Calculations on BaSiO3 (space group P212121) with an estimate of Ce³⁺'s light (PBEsol ΔSCF and a learned potential's force constants) yield an estimated ΔE_Stokes(Ce³⁺) of 0.32 eV and an estimated FWHM of each of the two Ce³⁺ emission bands at 300 K of 227 meV.